DFT results

[r2SCAN+D4] CuS (space group R-3m): mean atomic volume = 17.4 Å³/atom [measured: CuS (P63/mmc): volume = 16.96 Å³/atom (295 K, diffraction)]
[r2SCAN+rVV10] Hf(TeO3)2 (space group P21/c): mean atomic volume = 17.9 Å³/atom
[r2SCAN] Nb2Ti2LaLi3O12 (space group R3): magnetic moment = 0.00 μ_B/atom
[r2SCANh] Ta2Lu5Rb3O14 (space group Cmcm): computed bandgap energy = 5.18 eV
[r2SCANh] WMgO4 (space group P-1): E_form = -2.60 eV/atom [measured: WMgO4 (P2/c): formation enthalpy = -1518 kJ/mol]
[PBE0] ordered CaHf0.25Ti0.75SiO5 (space group P-1): computed bandgap energy = 5.70 eV
[r2SCAN+U] MoAcO3 (space group Pnma): density ρ = 8.75 g/cc, energy relative to competing phases = -105 meV per atom
[r2SCAN] Nb2Ni (space group P42/mnm): E_form = -0.12 eV/atom
[r2SCAN] ordered ZnSb0.5As0.5 (space group Pca21): density ρ = 6.22 g/cc, energy relative to competing phases = 46 meV per atom, E_coh per atom = 2.22 eV/atom
[r2SCAN] NiRh3O6 (space group R3): magnetic moment = 0.10 μ_B/atom
[HSE06] CaTa2NbON5 (space group P31): E_form = -1.39 eV/atom
[r2SCAN] NbTi3N4 (space group P63/mmc): density ρ = 6.21 g/cc, E_coh per atom = 6.73 eV/atom, total density of states (TDOS) at EF = 0.493 per eV per atom
[r2SCAN+rVV10] RuSr2H6 (space group Fm-3m): mean atomic volume = 12.0 Å³/atom [measured: volume = 12.19 Å³/atom (diffraction)]
[optB86b-vdW] RuNOF3 (space group Aea2): density ρ = 3.83 g/cc, energy relative to competing phases = 30 meV per atom
[r2SCAN+U, Reuss's bound at 300 K] NbCr2Y4SbO14 (space group C2): r2SCAN+U Reuss bulk modulus BR at 300 K = 177.4 GPa
[r2SCAN] Zn2BaTlKSi2Te8 (space group P222), temperature: 300: lattice thermal conductivity along [001] at 300 K obtained by solving the BTE with r2SCAN force constants = 0.61 W m⁻¹ K⁻¹
[PBEsol] Ga2BePt2 (space group P-3m1): magnetic moment = 0.00 μ_B/atom
[r2SCAN] Mg4HfN4 (space group Cmcm): density ρ = 4.76 g/cc, energy relative to competing phases = 118 meV per atom, E_coh per atom = 4.74 eV/atom
[r2SCAN] La3Ge6N11 (space group P4bm), (110) surface: surface energy per unit area = 1.78 J/m^2
[HSE06] TiSi3C4 (space group P3m1): mean atomic volume = 10.5 Å³/atom
[r2SCAN] ZnAg4P12 (space group P21/c): E_form = -0.08 eV/atom
[HSE06] Ga4Sb3As (space group P-43m) (remark: with a gap too narrow to bar tunnelling): NMOS DIBL = 57 mV/V, sub-threshold swing S of the n-type device = 69 mV per decade
[phonons at Γ and the response to a field (r2SCAN)] Tl4SrTe3 (space group I4/mcm), temperature: 600, bands: hse06, carriers: holes, doping: 19: zero-frequency dielectric constant ε(0) given to AMSET = 56.3, effective polar-mode energy Epo = 11 meV
[r2SCAN] Ru4AlGe3 (space group P4/mmm), (110) surface: vacuum work function = 4.78 eV